DFT results

At the DFT-PBEsol level, the (112̄0) rhombohedral CdCN₂ surface (R3̄m, no. 166) (film thickness 8.8 Å) shows a calculated bandgap of 2.19 eV.
At the DFT-HSE06 level, the (100) surface of MgY2Ga2 (P4/mbm) (11.0 Å film) shows a WF of 3.20 eV.
According to PET-OMat-S (machine-learned potential), a substitutional nickel impurity at the rhodium site (site 2 of 2) in orthorhombic NbRh (Pmma, no. 51) (1 out of 12) has a substitution energy of 0.52 eV.
At the PET-OMat-S (machine-learned potential) level, a substitutional titanium impurity at the germanium site in hexagonal GeSb₄Te₇ (P3̄m1, no. 164) (1 out of 4) (remark: doubtful: it includes the strain energy of another functional's geometry) shows a substitution energy of -0.84 eV.
At the r2SCAN+rVV10 level, rhombohedral Sb₄Te₃ (R3̄m, no. 166) shows a lattice parameter a of 4.301 Å and a cell parameter along the c axis of 84.54 Å. Experiment gives Sb4Te3 (R-3m) a = 4.275, c = 83.564 Å (293 K, diffraction).
According to DFT-r2SCAN, a neutral palladium monovacancy in trigonal Pt₃Pd₃GeSi₂ (P3, no. 143) (calculated in a cell of 27 atoms) has a DOS within ~0.4 eV of EF of 0.217 states/eV per atom.
According to DFT-r2SCAN, the (010) surface of Al5NAs4 (Cm) (5.8 Å film) has a VBM depth below vacuum of 5.50 eV.
At the r2SCAN+D3(BJ)+SOC level, a substitutional chlorine impurity at the selenium site in rhombohedral ordered YTe₀.₅Se₀.₅ (R3m, no. 160) (1 out of 7) shows a DOS within ~0.4 eV of EF of 0.455 states/eV per atom.
At the revTPSS level, the (010) monoclinic HgSbTeI surface (Cm, no. 8) (film thickness 8.5 Å) shows a VBM depth below vacuum of 5.12 eV.
According to PET-OMat-S (machine-learned potential), tetragonal Sr₄CaZn (P4/mmm, no. 123) has a B0 of 15 GPa.
At the DFT-PBEsol level, tetragonal Ti₃Co₂ (P4/mmm, no. 123) (remark: doubtful: two programs disagree under PBEsol) shows a DOS within ~0.2 eV of EF of 1.033 states/eV per atom.
According to r2SCAN+D3(BJ), a substitutional rhenium impurity at the niobium site in hexagonal WNbS₄ (P6̄m2, no. 187) (1 out of 4) has a DOS within ~0.4 eV of EF of 0.146 states/eV per atom.
At the DFT-r2SCAN level, the (100) tetragonal WAgCu surface (I4mm, no. 107) (film thickness 10.9 Å) shows a specific surface energy of 1.97 J/m2.
According to DFT-HSE06, rhombohedral ordered In₀.₂₅Ga₀.₇₅P₀.₅As₀.₅ (R3m, no. 160) has a calculated width of the largest electronic gap close to EF of 1.049 eV and a calculated E_gap (HOMO-LUMO) of 1.049 eV.
At the DFT-r2SCAN level, the (110) orthorhombic VSnS₄ surface (Imma, no. 74) (film thickness 9.8 Å) shows a specific surface energy of 0.22 J/m2.
At the DFT-PBEsol level, the (001) monoclinic Mn₂Ni₄Zn₃ surface (C2/m, no. 12) (film thickness 14.7 Å) shows an average nearest-neighbour interatomic distance of 2.446 Å, a z_max − z_min of the slab's atomic positions of 13.72 Å and a shortest interatomic distance of 2.417 Å.
According to MACE-MPA-0 (machine-learned potential), orthorhombic LaYAl₂O₆ (Imm2, no. 44) has an average volume per atom of 10.8 Å^3/atom.
According to DFT-HSE06, the (112̄0) trigonal CaAu₂AgZn₂ surface (P3̄m1, no. 164) (film thickness 8.9 Å) has a WF of 3.88 eV.
At the DFT-PBEsol level, a neutral rubidium monovacancy in tetragonal ordered Cs₀.₅Rb₀.₅H (P4/mmm, no. 123) (calculated in a cell of 32 atoms) shows a calculated width of the largest electronic gap close to EF of 2.410 eV and a calculated E_gap (HOMO-LUMO) of 0.000 eV.
At the HISS level, the (100) surface of SrCd2Ge2 (I4/mmm) (8.9 Å film) shows a calculated bandgap of 0.00 eV.
According to BEEF-vdW, the (001) triclinic FeCo₄Ni₇ surface (P1̄, no. 2) (film thickness 6.0 Å) has a magnetization M of 1.20 Bohr magnetons per atom.
At the DFT-PBEsol level, a substitutional magnesium impurity at the silicon site in cubic NiSi₂ (Fm3̄m, no. 225) (1 out of 32) (remark: doubtful) shows a substitution energy of -0.23 eV.
According to DFT (LDA), AsOF (Pna21) has a calculated width of the largest electronic gap close to EF of 3.988 eV and a calculated E_gap (HOMO-LUMO) of 3.988 eV.
At the OFR2 level, a neutral niobium monovacancy (site 1 of 4) in cubic TiNb₁₅ (Pm3̄m, no. 221) (32-atom simulation cell, Ti-rich chemical potentials) (remark: doubtful: it includes the strain energy of another functional's geometry) shows a formation energy E_f of 2.72 eV.
At the r2SCAN+rVV10 level, a neutral aluminum monovacancy (site 1 of 3) in trigonal Ag₃ZnAl₆ (P3̄m1, no. 164) (pure-element reservoirs, 40-atom supercell) shows a formation energy E_f of 1.02 eV.
According to r2SCAN+SOC, tetragonal HfTa₃WC₅ (I4mm, no. 107) (remark: doubtful: it includes the strain energy of another functional's geometry) has a ΔEf of -0.61 eV atom⁻¹.
At the DFT-HSE06 level, a substitutional carbon impurity at the nitrogen site (site 2 of 4) in hexagonal ordered Hf₀.₁₂₅Zr₀.₈₇₅N (P6̄m2, no. 187) (12.5% C doping) shows a DOS within ~0.4 eV of EF of 0.191 states/eV per atom.
At the HISS level, Cu substituting for Co in NbRuCo4 (F-43m) (1 in 16) (remark: doubtful: the cells may be in different spin or electronic states, so their differences needn't come from the stated change) shows a DOS within ~0.4 eV of EF of 0.331 states/eV per atom, a spin polarization around the Fermi energy of -33.73 %, a net spin magnetic moment per cell of 33.4 Bohr magnetons and a largest local magnetic moment (spin contribution) of 2.192 Bohr magnetons.
At the r2SCAN+SOC level, a substitutional bismuth impurity at the tellurium site (site 3 of 4) in trigonal Nb₂MoSe₂Te₄ (P3m1, no. 156) (1 out of 16) (remark: doubtful: the cells may differ in a second way, such as a distortion that only some of them made, so their differences needn't come from the stated change) shows a DOS within ~0.4 eV of EF of 0.556 states/eV per atom.
According to DFT-PBEsol, a (11-20) film of AgInSe2 (about 9 Å thick (on the ordered crystal's own axes)) has a lattice parameter a of 7.289 Å, a unit-cell parameter b of 7.450 Å, an average nearest-neighbour interatomic distance of 2.547 Å and a thickness d from the bottommost to the topmost atom of 7.563 Å.
At the DFT-PBEsol level, the (001) surface of NbIr (P21/m) (19.5 Å film) shows a calculated bandgap of 0.00 eV. Experiment gives bulk NbIr (phase not stated) a band gap of 0 eV (a metal, no gap).
At the SG4 level, a neutral germanium monovacancy (6-fold site) in tetragonal SrNiGe₃ (I4mm, no. 107) (calculated in a cell of 25 atoms) shows a DOS within ~0.4 eV of EF of 0.396 states/eV per atom.